First-principles data

Q: What does DFT-HSE06 give for TaWB in Cmcm?
A: The formation energy from the elements is -0.63 eV/atom.

Task: estimate the DFT (LDA) result for Al4SbBi3 in P-43m.
Answer: formation energy from the elements 0.01 eV/atom

Q: What does LDA+U give for Cu3VS3Te in R3m?
A: The c13 is 33.78 GPa, the c33 is 72.82 GPa, the c44 is 32.60 GPa, the Poisson's ratio νH in the Hill approximation is 0.262, the speed of sound (longitudinal, polycrystalline) is 4.106 km/s and the polycrystalline shear wave velocity is 2.331 km/s.

Q: What does DFT-r2SCAN give for MnFeInGa in Pmmm (-3% equibiaxial strain in (010), other strain components zero)?
A: The magnetic moment is 1.45 μB/atom.

Q: What does r2SCAN+D3(BJ) give for coesite (SiO2) ((100) plane strained biaxially by -1.2%)?
A: The average high-frequency dielectric constant is 2.555 and the n_avg (long-wavelength limit, mean over directions) is 1.599.
Experiment gives unstrained SiO2 (amorphous) an electronic permittivity of 2.13 (293 K, square of refractive index). Experiment gives unstrained SiO2 (coesite, C2/c) a refractive index of 1.59 (at 589 nm, mean index).

Q: What does DFT-PBEsol give for Y2C electride in R-3m (+1.6% biaxial strain in the (0001) plane)?
A: The lowest ω_opt(Γ) (< 0 if imaginary) is 130.9 cm^-1.

Q: What does PET-MAD-S 1.6 (machine-learned potential) give for CsCdYF6 in P312?
A: The c44 is 11.33 GPa, the Poisson's ratio νH in the Hill approximation is 0.349, the speed of sound (longitudinal, polycrystalline) is 3.228 km/s, the polycrystalline shear wave velocity is 1.556 km/s and the elastic-constant Debye temperature TD is 186.7 K.

Task: estimate the DFT-r2SCAN result for NaBiHf2O6 in R3 (+1% uniaxial strain along [11-20]).
Answer: cell length a 5.700 angstrom, lattice parameter c 14.26 angstrom, ρ_calc 8.448 g/cm3, ⟨dNN⟩ 2.111 angstrom, shortest bond length from Na to its first coordination sphere 2.475 angstrom and distance from Na to its farthest first-shell neighbor 2.604 angstrom

Q: What does DFT-r2SCAN give for In4BAs2PSb2 in Cm ((001) plane strained biaxially by -1.6%) (remark: without LO-TO splitting)?
A: The maximum zone-center phonon frequency (no LO-TO splitting) is 576 cm^-1.

Task: estimate the DFT-r2SCAN result for CoMnB in Fmmm.
Answer: magnetic moment 1.06 μB/atom

Task: estimate the r2SCAN+rVV10 result for TiSeTe in P-3m1.
Answer: mean atomic volume 24.6 Å³/atom

Q: What does DFT-PBEsol give for MoCo2 in Immm ((001) plane strained biaxially by +2%)?
A: The computed energy band gap is 0.00 eV.

Task: estimate the MACE-MPA-0 (machine-learned potential) result for Rh2O3(II)-type Ga2O3 (+2% axial strain along [001] at fixed cross-section) (remark: without LO-TO splitting).
Answer: maximum zone-center phonon frequency (no LO-TO splitting) 652 cm^-1
In experiments on Ga2O3 (C2/m), the highest zone-centre phonon is 767 cm⁻¹ (at room temperature, by Raman scattering, on a single crystal).

Task: estimate the DFT-r2SCAN result for SrPb4Se5 in Immm (remark: doubtful).
Answer: me* 0.35 m_0

Task: estimate the DFT-r2SCAN result for Co8Al3C in P422.
Answer: ρ_calc 6.930 g/cm3, ⟨dNN⟩ 2.211 angstrom, cell length a 5.287 angstrom, lattice parameter c 4.838 angstrom and average nearest-neighbor distance at the 12-coordinate Co site 2.572 angstrom

Q: What does DFT (LDA) give for ZrAu in Cmcm (constrained to the ZrRh lattice)?
A: The electronic density of states near the Fermi level (within about 0.2 eV) is 0.983 states/eV per atom and the avg. Fermi velocity vF is 2.666 10⁵ m/s.

Task: estimate the DFT-PBEsol result for LaPd4Zn in F-43m.
Answer: formation energy from the elements -0.59 eV/atom

Q: What does PET-MAD-S 1.6 (machine-learned potential) give for MgPtZn in Amm2?
A: The lowest ω_opt(Γ) (< 0 if imaginary) is 63.87 cm^-1.

Q: What does DFT-HSE06 give for Mg4Bi2O in I4/mmm?
A: The lowest ω_opt(Γ) (< 0 if imaginary) is 65.36 cm^-1.

Q: What does DFT-r2SCAN give for In2AlP3 in Imm2?
A: The lowest ω_opt(Γ) (< 0 if imaginary) is 71.54 cm^-1, the κl,avg (300 K) is 33.19 W/m-K and the average lattice thermal conductivity of the isotopically pure crystal at 300 K is 33.31 W/m-K.

Task: estimate the r2SCANh result for Hf4Te3Se in C2.
Answer: mean atomic volume 22.2 Å³/atom

Task: estimate the r2SCAN+D4 result for SrZnGa2O5 in C2.
Answer: formation energy from the elements -2.14 eV/atom

Task: estimate the DFT-r2SCAN result for SrCoO6Br in P312 (+1% [0001] uniaxial strain).
Answer: lowest ω_opt(Γ) (< 0 if imaginary) 122.5 cm^-1, average high-frequency dielectric constant 5.080 and n_avg (long-wavelength limit, mean over directions) 2.254

Q: What does DFT-PBEsol give for Sr2NiO3 in Immm?
A: The bulk elastic modulus is 115 GPa.

Task: estimate the DD-PBE0 result for NaSbO2 in C2/c.
Answer: computed direct gap Eg,dir 2.841 eV

Q: What does DFT-r2SCAN give for MgPb2ZnSe4 in P-42m?
A: The harmonic mean of the directional hole effective masses is 0.498 m_0.

Task: estimate the DFT-HSE06 result for MgCd2BeSSe3 in Pm.
Answer: ρ_calc 4.522 g/cm3, ⟨dNN⟩ 2.415 angstrom, cell length a 7.117 angstrom, lattice constant b 4.045 angstrom, lattice parameter c 7.131 angstrom and angle β between the conventional lattice vectors a and c 109.4 degrees

Q: What does DFT-r2SCAN give for LaGa3Al4 in P4/mmm?
A: The ρ_calc is 4.767 g/cm3, the ⟨dNN⟩ is 2.671 angstrom, the cell length a is 4.554 angstrom, the lattice parameter c is 7.660 angstrom and the average nearest-neighbor distance at the 16-coordinate La site is 3.415 angstrom.

Task: estimate the DFT-PBEsol result for La2AsSe in P4/mmm.
Answer: mean atomic volume 27.9 Å³/atom

Task: estimate the DFT-r2SCAN result for InAlGa2O6 in Cm.
Answer: harmonic mean of the directional hole effective masses 2.925 m_0, maximum zone-centre phonon frequency ω_max of the modelled cell 753.3 cm^-1 and ΔH_mix relative to InAl3O6 (Cm) and InGa3O6 (Cm) 5.225 meV/atom

Q: What does DFT-HSE06 give for Hf4PtCu in P4/mmm?
A: The formation energy from the elements is -0.47 eV/atom.

Q: What does DFT-r2SCAN give for Al6AsN5 in P31m?
A: The formation energy from the elements is -1.33 eV/atom.